Computed values

Calculations on clinopyroxene CaMnSi2O6 (110) with r2SCAN+U yield a valence band maximum below the vacuum level of 5.93 eV.

Calculations on hexagonal ordered Hf0.25Ti0.75 (40-41) [P6/mmm, hexagonal] with r2SCAN+rVV10 yield a vacuum work function of 3.36 eV.

With r²SCAN, we obtain for rhombohedral Li4Sn3S8 [R-3m, rhombohedral] a modulus of rigidity (G) of 22 GPa and a Young's modulus of 58 GPa.

With r2SCAN+rVV10, we obtain for Y2InSn3 [Cmmm] a density of 7.05 g/cc, an E_compound − E_competing phases of 18 meV per atom, a cohesive energy of 4.28 eV per atom and a density of states at the Fermi energy of 0.41 per eV per atom.

With r²SCAN, we obtain for hexagonal TiN (10-10) [P63/mmc, hexagonal] a vacuum work function of 3.06 eV. Experiment gives TiN (Fm-3m) a work function of 4.6 eV.

Calculations on beta-CaB4O7 with HSE yield a calculated smallest direct gap of 8.90 eV, a density of 3.35 g/cc and an E_compound − E_competing phases of 18 meV per atom.

Calculations on orthorhombic LaNi3B (011) [Imma, orthorhombic] (no spin) with r2SCAN+rVV10 yield a γ_surf of 1.65 J m⁻².

With r2SCAN+rVV10, we obtain for tetragonal CaB4 (221) [P4/mbm, tetragonal] a γ_surf of 2.12 J m⁻².

Calculations on monoclinic Er2Cr2C3 [C2/m, monoclinic] with r²SCAN (remark: 4f moments left out) yield a site magnetic moment (max.) of 0.75 μ_B, a magnetization of 0.00 T, an abs(P(E_F)) of 0.00 % and an energetic preference for ferromagnetism over the lowest-lying alternative ordering of -7 meV per magnetic atom.

Calculations on CuPN2 [I-42d] with r²SCAN yield an average volume per atom of 9.6 Å^3/atom.

With r²SCAN, we obtain for the (001) surface of Na3CaTbMo4O16 [P-1] (remark: 4f levels left out) a valence band maximum below the vacuum level of 7.42 eV.

Calculations on rhombohedral Ge3As2Se6 [R-3m, rhombohedral] with HSE yield a calculated smallest direct gap of 0.53 eV and a bandgap calculated with spin–orbit coupling (SOC) of 0.47 eV.

With r2SCAN+rVV10, we obtain for orthorhombic CeSi [Pnma, orthorhombic] an enthalpy of formation of -0.73 eV per atom.

Calculations on delafossite CuScO2 [R-3m] with HSEsol yield an average volume per atom of 12.4 Å^3/atom. When it is measured, the volume is 12.75 Å³/atom (diffraction).

With r2SCAN+U, we obtain for NaSmCoWO6 [P21] an enthalpy of formation of -2.53 eV per atom.

Calculations on the (10-17) surface of Zr5CN4 [R-3m] with r²SCAN yield a γ_surf of 1.88 J m⁻².